{"formula": "Mg1 O1", "xc": "GW (G0W0@PBE)", "calculated band gap [eV]": 7.2, "observed": "band gap = 7.8 eV (magnesia)"}
{"formula": "Hf1 N4 Nb3", "sg": "C2/m", "xc": "DFT-PBE", "calculated band gap [eV]": 0.0}
{"formula": "Al1 In1 N2", "sg": "P-4m2", "case": "using the GaAlN2 cell parameters", "xc": "HSE03", "calculated band gap [eV]": 2.9, "observed": "Al0.5In0.5N (alloy, wurtzite, P63mc): optical gap = 2.56 eV (film, sputtered on sapphire, degenerate n-type 10^20-10^21 cm-3, Burstein-Moss shifted)"}
{"formula": "Bi1 Li2 Nb1 O6", "sg": "R3", "xc": "WC", "calculated band gap [eV]": 1.6}
{"formula": "BN", "sg": "F-43m", "case": "-2% biaxial strain in the (001) plane", "xc": "PBE+D4", "calculated band gap [eV]": 4.2, "observed": "unstrained BN (zincblende, F-43m): band gap = 6.4 eV (300 K, indirect)"}
{"formula": "Mg5 O6 Zn1", "sg": "Cmmm", "case": "biaxial ε_∥ = +1%, (001) plane", "xc": "HSE06@PBE", "calculated band gap [eV]": 4.6}
{"formula": "Mo2 N1", "sg": "R-3m", "case": "-2.25% biaxial strain parallel to (0001), zero out-of-plane strain", "xc": "DFT-PBE", "calculated band gap [eV]": 0.0, "observed": "unstrained Mo2 N1 (phase not stated): band gap = 0 eV (a metal, no gap)"}
{"formula": "Al4 Cu3 Ni5", "sg": "P3m1", "case": "at a pressure of 15 GPa", "xc": "DFT-PBE", "calculated band gap [eV]": 0.0}
{"formula": "Cu3 Ru1", "sg": "Cmmm", "case": "using the CoCu3 cell parameters", "xc": "DFT-PBEsol", "calculated band gap [eV]": 0.0}
{"formula": "Bi1 F6 Zn1", "sg": "R-3", "case": "+1.2% uniaxial strain parallel to [0001]", "xc": "DFT-PBE", "calculated band gap [eV]": 0.0}
{"formula": "Al1 N2 Sc1", "sg": "I41/amd", "xc": "DFT-PBE", "calculated band gap [eV]": 1.0}
{"formula": "Mo2 O8 Zr1", "sg": "P-3m1", "case": "biaxial ε_∥ = +1.5%, (0001) plane", "xc": "GW (G0W0@PBE)", "calculated band gap [eV]": 4.9}
{"formula": "beta-H2CdO2", "case": "-1.5% uniaxial strain parallel to [0001]", "xc": "r2SCAN+D3(BJ)-ATM", "calculated band gap [eV]": 2.3, "observed": "H2CdO2 (P-3m1): band gap = 4.45 eV (nanostructure, 40 nm, optical absorption)"}
{"formula": "anatase-type SnO2", "sg": "I41/amd", "xc": "GW (G0W0@PBE)", "calculated band gap [eV]": 3.5, "observed": "SnO2 (rutile, P42/mnm): band gap = 3.7 eV"}
{"formula": "Ga1 In1 Se2", "case": "atomically thin sheet", "xc": "HSE06@PBE", "calculated band gap [eV]": 2.1}
{"formula": "Ba1 C1 Co2 N1", "sg": "Fmmm", "case": "biaxial ε_∥ = -3%, (001) plane", "xc": "DFT (LDA)", "calculated band gap [eV]": 0.0}
{"formula": "GeHf2O6", "sg": "C222", "case": "+1.5% biaxial strain in the (100) plane, other dimensions held", "xc": "HSE06@PBE", "calculated band gap [eV]": 5.9}
{"formula": "Al1 Ga1 In2 N4", "sg": "Cm", "case": "biaxial ε_∥ = -0.5%, (100) plane", "xc": "HSE06@PBE", "calculated band gap [eV]": 1.9}
{"formula": "Te1 Zn1", "sg": "P63mc", "xc": "DFT-PBEsol", "calculated band gap [eV]": 1.3, "observed": "Te1 Zn1 (F-43m): band gap = 2.39 eV (2 K)"}
{"formula": "Ce2 O2 Sb1", "sg": "I4/mmm", "xc": "SCAN", "calculated band gap [eV]": 0.0}
{"formula": "Cd2 Se3 Sn2 Te1", "sg": "Pmmm", "case": "biaxial ε_∥ = +1.5%, (001) plane", "xc": "DFT (LDA)", "calculated band gap [eV]": 0.0}
{"formula": "Cd5 Hg3 S7 Se1", "sg": "R3m", "case": "+3% uniaxial strain parallel to [0001]", "xc": "revPBE+D3(BJ)", "calculated band gap [eV]": 0.0}
{"formula": "Ba2 Nb1 O6 Y1", "sg": "Fm-3m", "case": "-3% uniaxial strain parallel to [111]", "xc": "GLLB-SC", "calculated band gap [eV]": 5.6, "observed": "unstrained Ba2 Nb1 O6 Y1 (Fm-3m): band gap = 3.8 eV (powder, diffuse reflectance)"}
{"formula": "hexagonal NiS", "case": "+1% uniaxial strain parallel to [1-100]", "xc": "DFT (LDA)", "calculated band gap [eV]": 0.0, "observed": "unstrained NiS (hexagonal NiAs-type, low-temperature phase, P63/mmc): band gap = 0.15 eV (single crystal, optical reflectivity)"}